First-principles data

In the lab, Mn2O3 (Pbca) shows an ordered moment of 4.2 μB (for Mn, 2 K, neutron powder diffraction). Within r²SCAN+U, manganese(III) oxide (C2/c) is found to have a maximum local moment m_max of 3.35 μ_B, a μ_0M_s of 0.00 T and a lowest energy among non-FM spin configurations, referenced to FM of -30 meV per magnetic atom.
Fe2CuLiSe4 (P-42m) was studied in r²SCAN, where its maximum local moment m_max equals 3.42 μ_B, its μ_0M_s equals 0.00 T and its lowest energy among non-FM spin configurations, referenced to FM equals -421.9 meV per magnetic atom.
VAlLiO3 (C2) was studied in r²SCAN, where its maximum local moment m_max equals 2.04 μ_B, its μ_0M_s equals 0.00 T and its lowest energy among non-FM spin configurations, referenced to FM equals -372 meV per magnetic atom.
Rh5Fe (P-3m1) was studied in r²SCAN, where its maximum local moment m_max equals 3.17 μ_B, its μ_0M_s equals 0.50 T, its absolute value of the spin polarization at E_F equals 8 % and its lowest energy among non-FM spin configurations, referenced to FM equals 4.7 meV per magnetic atom.